DFT results

hafnium niobium titanium oxide (HfNbTi2O8) in No. 8 / DFT-PBEsol (remark: doubtful) / near-Fermi-level density of states (DOS, window half-width ≈ 0.4 eV): 0.295 states/eV per atom
hafnium niobium nitride (HfNb5N6) in No. 187 / DFT-PBEsol / near-Fermi-level density of states (DOS, window half-width ≈ 0.4 eV): 0.242 states/eV per atom
cobalt nickel boride (Co3Ni5B4) in No. 38, at 4 GPa / DFT-PBE / near-Fermi-level density of states (DOS, window half-width ≈ 0.4 eV): 0.900 states/eV per atom / degree of spin polarisation around E_F: -19.33 % / maximum spin magnetic moment on a single atom: 0.608 μB
NbTi3O8 in C2/m / DFT-r2SCAN (remark: doubtful: the average over energy may be far from the value at the Fermi level itself, and can even change the other way) / near-Fermi-level density of states (DOS, window half-width ≈ 0.4 eV): 0.324 states/eV per atom / degree of spin polarisation around E_F: 52.97 %
Ru-Rh-Co-Al compound Ru3RhCo2Al6 in No. 65, +1.6% biaxial strain in the (001) plane / DFT (LDA) / near-Fermi-level density of states (DOS, window half-width ≈ 0.4 eV): 0.644 states/eV per atom
Hf2Zr5CN6 in No. 8, +2.4% biaxial strain in the (001) plane / DFT-PBE / near-Fermi-level density of states (DOS, window half-width ≈ 0.4 eV): 0.297 states/eV per atom
Au4CoAgSn6 in P3m1 / DFT-PBEsol / near-Fermi-level density of states (DOS, window half-width ≈ 0.4 eV): 0.443 states/eV per atom
Pu2C3-type Lu2C3 / DFT-r2SCAN / near-Fermi-level density of states (DOS, window half-width ≈ 0.4 eV): 0.294 states/eV per atom
Ti4Ni4GeSi3 in No. 6, at 16 GPa / DFT-r2SCAN / near-Fermi-level density of states (DOS, window half-width ≈ 0.4 eV): 0.406 states/eV per atom
Ti-Nb-Co compound Ti3NbCo8 in No. 115, -1% uniaxial strain along [110] / DFT-PBE / near-Fermi-level density of states (DOS, window half-width ≈ 0.4 eV): 1.406 states/eV per atom
Ir-Co compound Ir3Co in No. 65, +1.5% biaxial strain in the (001) plane / PW91 / near-Fermi-level density of states (DOS, window half-width ≈ 0.4 eV): 1.204 states/eV per atom / maximum spin magnetic moment on a single atom: 1.452 μB
tantalum carbide (TaC) in No. 156, at 4 GPa / DFT-r2SCAN / near-Fermi-level density of states (DOS, window half-width ≈ 0.4 eV): 0.370 states/eV per atom
ordered CuS0.5Se0.5 in No. 156, -2% biaxial strain in the (100) plane / PBE+D3(BJ) / near-Fermi-level density of states (DOS, window half-width ≈ 0.4 eV): 0.343 states/eV per atom
Sb in P63/mmc / MS2 (remark: doubtful) / near-Fermi-level density of states (DOS, window half-width ≈ 0.4 eV): 0.455 states/eV per atom
Pt2S2SeTe in No. 8, -3% uniaxial strain along [010], other dimensions held / PBE+D3(BJ) / near-Fermi-level density of states (DOS, window half-width ≈ 0.4 eV): 0.257 states/eV per atom / energy difference ΔE with respect to the unstrained lattice: 11.09 meV/atom / uniaxial stress (+ tensile, − compressive): -6.060 GPa
Hf3CN2 in No. 10, +3% biaxial strain in the (100) plane / DFT-PBEsol / near-Fermi-level density of states (DOS, window half-width ≈ 0.4 eV): 0.267 states/eV per atom / energy difference ΔE with respect to the unstrained lattice: 35.81 meV/atom / average in-plane stress (tensile positive): 15.66 GPa
HfTa5C6 in P-3m1 / DFT-PBEsol / near-Fermi-level density of states (DOS, window half-width ≈ 0.4 eV): 0.291 states/eV per atom
manganese gallium nitride (Mn3GaN) in No. 221, spins alternating (111) planes / DFT-PBEsol / near-Fermi-level density of states (DOS, window half-width ≈ 0.4 eV): 0.790 states/eV per atom / maximum spin magnetic moment on a single atom: 1.152 μB / energy relative to the FM-initialized state: -4.63 meV per Mn atom [experiment: Mn3GaN (cubic, Pm-3m): ordered moment 2.34 μB (for Mn, 4.2 K)]
lithium vanadium fluoride (LiVF4) in No. 109, +3.6% biaxial strain in the (100) plane, other dimensions held / DFT-PBEsol (remark: doubtful) / near-Fermi-level density of states (DOS, window half-width ≈ 0.4 eV): 0.506 states/eV per atom / degree of spin polarisation around E_F: 100 %
copper zinc oxide (CuZnO2) in No. 156, on the lattice of CdZnO2 / rVV10 (remark: doubtful: a control may not isolate what it is meant to, or may not be quite as described) / near-Fermi-level density of states (DOS, window half-width ≈ 0.4 eV): 0.421 states/eV per atom / degree of spin polarisation around E_F: -16.40 % / maximum spin magnetic moment on a single atom: 0.659 μB
ordered Si1.5Ge0.5C in No. 8, at 9 GPa / DFT-r2SCAN / near-Fermi-level density of states (DOS, window half-width ≈ 0.4 eV): 0.162 states/eV per atom
Ge2BiSb3Te8 in R3m, +1% biaxial strain in the (0001) plane / DFT-PBE / near-Fermi-level density of states (DOS, window half-width ≈ 0.4 eV): 0.427 states/eV per atom / energy difference ΔE with respect to the unstrained lattice: 1.294 meV/atom / average in-plane stress (tensile positive): 0.632 GPa
AlBP2 in No. 12 / rev-vdW-DF2 / near-Fermi-level density of states (DOS, window half-width ≈ 0.4 eV): 0.086 states/eV per atom
Y-Mn-Sn compound YMn6Sn6 in No. 191, +2.4% uniaxial strain along [0001], other dimensions held / WC / near-Fermi-level density of states (DOS, window half-width ≈ 0.4 eV): 0.618 states/eV per atom / degree of spin polarisation around E_F: -17.77 % / maximum spin magnetic moment on a single atom: 2.443 μB [experiment: unstrained YMn6Sn6 (P6/mmm): ordered moment 2.26 μB (single crystal, for Mn, 3 K, saturation magnetization per Mn)]